DFT results

- Zn8S2Se3Te3 (Pm), -3% biaxial strain in the (001) plane: Stillinger-Weber (force field) E_strained − E_unstrained 25.68 meV per atom, mean in-plane stress (negative in compression) -5.870 GPa
- Ti3Pt2CuAl6 (Imm2), +2% biaxial strain in the (010) plane: LDA largest Pt–ligand distance in the first coordination shell 2.891 Å, (010) out-of-plane strain -1.855 %
- nickel monogermanide (P63/mmc): LAK (remark: doubtful: it includes the strain energy of another functional's geometry) heat of formation -0.09 eV per atom
- NbMo (Pm-3m): optB88-vdW (remark: without LO-TO splitting) ω_max(Γ) 248 cm-1
- PtPdGeSi (Pm): r²SCAN electronic DOS in a window of about ±0.2 eV centered on the Fermi energy 0.231 states/eV per atom
- SnGe2SiO8 (Imm2), at 4 GPa: LDA conduction-band effective mass 0.29 m0
- CsRbPdBr5F (Imm2): PBEsol average volume per atom 30.6 Å³ per atom
- Ga2PAs (Pmn21): HSE06 theoretical energy band gap 2.07 eV; vs experiment: Ga2PAs (alloy, F-43m): band gap = 2.0 eV (300 K)